Formula, Space group, Case, Method, Result, measured
MoSi2-type AlAu2, "I4/mmm, #139", (001)-plane biaxial strain: +0.5%, r2SCAN meta-GGA, lattice constant a 3.361 Å; lattice constant c 8.739 Å; density 14.16 g/cm³; mean distance to the nearest neighbour 2.742 Å; shortest distance from Al to its first shell of neighbours 2.743 Å; longest distance from Al to its first shell of neighbours 3.361 Å, -
hexagonal GaAl2PdSr2, "P-6m2, #187", -, r2SCAN meta-GGA, lattice constant a 4.333 Å; lattice constant c 9.649 Å; density 4.290 g/cm³; mean distance to the nearest neighbour 2.818 Å, -
tetragonal zinc silicate (Zn2SiO4), "I-42m, #121", -, r2SCAN meta-GGA, lattice constant a 4.736 Å; lattice constant c 7.700 Å; density 4.286 g/cm³; mean distance to the nearest neighbour 1.730 Å; shortest distance from Si to its first shell of neighbours 1.633 Å; longest distance from Si to its first shell of neighbours 1.633 Å, "Zn2SiO4 (willemite, R-3): density 4.17 g/cm³ (X-ray density from cell)"
orthorhombic GaZn2PdBa, "Imm2, #44", under 2 GPa, r2SCAN meta-GGA, lattice constant a 4.485 Å; lattice constant b 4.488 Å; lattice constant c 10.41 Å; density 7.038 g/cm³; mean distance to the nearest neighbour 2.720 Å, -
palmierite-type Ba3Nb2O8, R-3m, -2.4% biaxial strain in the (0001) plane, r2SCAN meta-GGA, lattice constant a 5.916 Å; lattice constant c 21.72 Å; density 5.491 g/cm³; mean distance to the nearest neighbour 2.031 Å; shortest distance from Nb to its first shell of neighbours 1.844 Å; longest distance from Nb to its first shell of neighbours 1.845 Å, "unstrained Ba3Nb2O8 (R-3m): a = 6.048, c = 21.289 Å (diffraction)"
tetragonal Cd2GeSiP4, "I-4, #82", -, r2SCAN meta-GGA, lattice constant a 5.728 Å; lattice constant c 10.65 Å; density 4.271 g/cm³; mean distance to the nearest neighbour 2.344 Å; mean distance from P to its 4 nearest neighbours 2.431 Å, -
perovskite potassium magnesium fluoride, -, -, DFT (PBEsol), lattice constant a 3.988 Å; density 3.151 g/cm³; mean distance to the nearest neighbour 2.159 Å; mean distance from Mg to its 6 nearest neighbours 1.994 Å, "a = 3.98 Å (perovskite), density 3.2 g/cm³"
rhombohedral Sn4Au2Pd, "R-3m, #166", uniaxial strain ε = +3% along [0001], r2SCAN meta-GGA, lattice constant a 4.390 Å; lattice constant c 29.20 Å; density 9.969 g/cm³; mean distance to the nearest neighbour 2.778 Å; shortest distance from Pd to its first shell of neighbours 2.798 Å; longest distance from Pd to its first shell of neighbours 2.803 Å, -
trirutile zinc tantalate, -, uniaxial strain ε = +3% along [001], r2SCAN meta-GGA, lattice constant a 4.690 Å; lattice constant c 9.465 Å; density 8.349 g/cm³; mean distance to the nearest neighbour 1.991 Å; shortest distance from O to its first shell of neighbours 1.972 Å; longest distance from O to its first shell of neighbours 2.165 Å, -
MoSnO4, P213, -, HSE06 hybrid DFT, lattice constant a 7.565 Å; density 4.274 g/cm³; mean distance to the nearest neighbour 1.816 Å; mean distance from Sn to its 3 nearest neighbours 2.160 Å, a = 7.263 Å (powder XRD)
cubic SnCoLa3, "Pm-3m, #221", -, r2SCAN meta-GGA, lattice constant a 5.284 Å; density 6.691 g/cm³; mean distance to the nearest neighbour 2.861 Å; shortest distance from La to its first shell of neighbours 2.642 Å; longest distance from La to its first shell of neighbours 2.642 Å, -
FePd7, Fm-3m, -, r2SCAN meta-GGA, lattice constant a 7.775 Å; density 11.31 g/cm³; mean distance to the nearest neighbour 2.749 Å, -
trigonal Pt2Sc3, "P-3m1, #164", -, r2SCAN meta-GGA, lattice constant a 4.560 Å; lattice constant c 5.634 Å; density 8.593 g/cm³; mean distance to the nearest neighbour 2.773 Å, -
rhombohedral AlB4N5, "R3m, #160", under 15 GPa, r2SCAN meta-GGA, lattice constant a 2.632 Å; lattice constant c 32.45 Å; density 3.588 g/cm³; mean distance to the nearest neighbour 1.551 Å; shortest distance from B to its first shell of neighbours 1.510 Å; longest distance from B to its first shell of neighbours 1.607 Å, -
10H-silicon carbide, "P3m1, #156", uniaxial strain ε = -0.5% along [0001], r2SCAN meta-GGA, lattice constant a 3.079 Å; lattice constant c 25.06 Å; density 3.236 g/cm³; mean distance to the nearest neighbour 1.882 Å; shortest distance from Si to its first shell of neighbours 1.881 Å; longest distance from Si to its first shell of neighbours 1.887 Å, "unstrained SiC (10H, P3m1): a = 3.08, c = 25.18 Å; unstrained SiC (hexagonal, P63mc): density 3.21 g/cm³ (293 K)"
monoclinic TiHfTe4, "P2/m, #10", -, r2SCAN+D3(BJ), lattice constant a 6.637 Å; lattice constant b 3.877 Å; lattice constant c 6.728 Å; density 7.067 g/cm³; mean distance to the nearest neighbour 2.801 Å; β of the conventional cell 90.07 °, "c = 6.578 Å (X-ray diffraction, on the paper's own axes)"
monoclinic PbSrBa2Se4, "P2/m, #10", (001)-plane biaxial strain: +2.25%, r2SCAN meta-GGA, lattice constant a 8.047 Å; lattice constant b 4.658 Å; lattice constant c 7.763 Å; density 5.387 g/cm³; mean distance to the nearest neighbour 3.210 Å; shortest distance from Ba to its first shell of neighbours 3.301 Å, -
tetragonal LiNaCs2Te2, "P-4m2, #115", -, r2SCAN meta-GGA, lattice constant a 5.222 Å; lattice constant c 8.440 Å; density 3.974 g/cm³; mean distance to the nearest neighbour 3.332 Å; mean distance from Te to its 4 nearest neighbours 3.056 Å, -
In2GaAl2P5, R3m, -, r2SCAN meta-GGA, lattice constant a 3.988 Å; lattice constant c 49.01 Å; density 3.751 g/cm³; mean distance to the nearest neighbour 2.399 Å, -
tetragonal AuCuSc2C, "P4/mmm, #123", under 4 GPa, r2SCAN meta-GGA, lattice constant a 4.482 Å; lattice constant c 3.788 Å; density 7.907 g/cm³; mean distance to the nearest neighbour 2.241 Å; mean distance from the Cu site to its 2 nearest neighbours 1.894 Å, -
monoclinic NiCoIr2, "C2/m, #12", uniaxial strain ε = +0.75% along [100], r2SCAN meta-GGA, lattice constant a 8.587 Å; lattice constant b 2.645 Å; lattice constant c 4.605 Å; density 16.21 g/cm³; mean distance to the nearest neighbour 2.597 Å; shortest distance from Ir to its first shell of neighbours 2.597 Å, -
trigonal RbGeSbBr6, "P312, #149", uniaxial strain ε = +1% along [0001], r2SCAN meta-GGA, lattice constant a 7.223 Å; lattice constant c 7.704 Å; density 3.622 g/cm³; mean distance to the nearest neighbour 2.890 Å; shortest distance from Ge to its first shell of neighbours 2.819 Å; longest distance from Ge to its first shell of neighbours 2.819 Å, -
lithium niobate-type magnesium titanate, -, uniaxial strain ε = -1% along [11-20], r2SCAN meta-GGA, lattice constant a 5.070 Å; lattice constant c 13.77 Å; density 3.932 g/cm³; mean distance to the nearest neighbour 1.884 Å; shortest distance from Mg to its first shell of neighbours 2.032 Å; longest distance from Mg to its first shell of neighbours 2.142 Å, "MgTiO3 (LiNbO3-type, R3c): a = 5.077, c = 13.716 Å (quenched from 21 GPa and 1600 °C, measured at ambient pressure, powder X-ray diffraction); unstrained MgTiO3 (geikielite, R-3): density 4.05 g/cm³ (natural mineral, specific gravity)"
KNbO3, P4mm, -, HSE06 hybrid DFT, lattice constant a 3.955 Å; lattice constant c 4.146 Å; density 4.610 g/cm³; mean distance to the nearest neighbour 2.076 Å, "a = 4.002, c = 4.064 Å (tetragonal perovskite); KNbO3 (orthorhombic, Amm2): density 4.617 g/cm³"